Computed values

Calculations on TiTaRe2Mo2 [Pm] (superlattice with 2/2 periodicity) with r2SCAN meta-GGA yield a density of 13.27 g/cm³, a mean distance to the nearest neighbour of 2.732 Å, a lattice constant a of 5.202 Å, a lattice constant b of 5.193 Å, a lattice constant c of 7.350 Å and a β of the conventional cell of 90.03 °. Calculations on NaCuMnTe2 [P3m1] with SevenNet-0 (machine-learned potential) yield a volume of 26.1 Å³/atom. Calculations on CaLaTeSe [P4/mmm] (superlattice with 3/3 periodicity) with r2SCAN meta-GGA yield an energy of formation of -2.01 eV/atom. With r2SCAN+D3(BJ), we obtain for ZrSeHBr [R3m] a computed band gap of 2.02 eV. With DFT-LDA, we obtain for CdTi2C [R-3m] an energy of formation of -0.68 eV/atom. Experiment gives ScVO4 (I41/amd) an optical gap of 3.49 eV (77 K, lowest band of the luminescence excitation spectrum). With HSE06 hybrid DFT, we obtain for zircon ScVO4 a computed band gap of 4.23 eV. With r2SCAN meta-GGA, we obtain for TaNbMo2C2 [P3m1] an energy of formation of -0.42 eV/atom. Calculations on U2BiSbTe2 [P-4m2] (superlattice with 1/1 periodicity) with GGA-PBEsol yield a density of 10.74 g/cm³, a mean distance to the nearest neighbour of 3.099 Å, a lattice constant a of 4.298 Å, a lattice constant c of 8.886 Å, a mean distance from Sb to its 8 nearest neighbours of 3.165 Å and a mean distance from Bi to its 8 nearest neighbours of 3.165 Å. Calculations on CsGdSe2 [R-3m] with GGA-PBEsol yield an elastic constant C33 of 72.87 GPa, an elastic constant C44 of 23.38 GPa, a highest zone-centre vibration of the computed cell of 165.1 cm⁻¹, a largest spin moment on one atom of 6.939 μB, a Poisson's ratio (Hill average) of 0.254 and a longitudinal speed of sound in a polycrystal of 3.372 km/s. Calculations on NbAsP [P2/m] (1 + 1 superlattice) with GGA-PBEsol yield a volume of 16.7 Å³/atom. Calculations on BaNiRuGe2 [I-4m2] with GGA-PBEsol yield a computed band gap of 0.00 eV. With SevenNet-l3i5 (machine-learned potential), we obtain for Pt4CuAuIn2 [P4/mmm] (superlattice with 1/1 periodicity) a bulk modulus of 168 GPa. With mTASK, we obtain for UNiP2 [P4/nmm] a density of states within about 0.4 eV of the Fermi level of 0.920 states/eV per atom, a spin polarisation near the Fermi level of 49.95 % and a largest spin moment on one atom of 1.850 μB. With GGA-PBEsol, we obtain for Y10BC [P2_1/m] (superlattice with 2/2 periodicity) an energy of formation of -0.04 eV/atom. With MACE-MPA-0+D3(BJ) (machine-learned potential), we obtain for Mg2SnGeO6 [C2/m] (superlattice with 1/1 periodicity) a highest zone-centre vibration of the computed cell of 689.1 cm⁻¹. With r2SCAN meta-GGA, we obtain for SnGeSe4 [P222_1] (superlattice with 2/2 periodicity) a density of 4.627 g/cm³, a mean distance to the nearest neighbour of 2.428 Å, a lattice constant a of 6.036 Å, a lattice constant b of 10.04 Å, a lattice constant c of 6.005 Å and a mean distance from Ge to its 4 nearest neighbours of 2.374 Å. With r2SCAN meta-GGA, we obtain for La2Lu2SiGeO [P4/mmm] (2 + 2 superlattice) a volume of 23.2 Å³/atom. Calculations on NaCuMnTeSe [P3m1] (3 + 3 superlattice) with r2SCAN meta-GGA yield a volume of 23.2 Å³/atom. Calculations on TiTaRuNi3 [R3m] with r2SCAN meta-GGA yield a density of 10.66 g/cm³, a mean distance to the nearest neighbour of 2.497 Å, a lattice constant a of 4.698 Å, a lattice constant c of 12.37 Å and a mean distance from Ni to its 6 nearest neighbours of 2.389 Å. With GGA-PBEsol, we obtain for Heusler NbCo2Al a volume of 12.8 Å³/atom. Calculations on LaFe2Sn2 [I4/mmm] with BEEF-vdW (remark: doubtful: it includes the strain energy of another functional's geometry) yield an energy of formation of -0.16 eV/atom. Calculations on ZrSnS2TeSe [Pm] (superlattice with 2/2 periodicity) with vdW-DF2 (remark: doubtful: it includes the strain energy of another functional's geometry) yield an energy of formation of -0.76 eV/atom. With r2SCAN+SOC, we obtain for Hf4AgHgN2 [P-3m1] (superlattice with 2/2 periodicity) a density of states within about 0.4 eV of the Fermi level of 0.396 states/eV per atom. In experiments on Co2C (Pnnm), the formation enthalpy is 16.8 kJ/mol (298 K). Calculations on Co2C [Pnnm] with GGA-PBEsol yield an energy of formation of 0.02 eV/atom.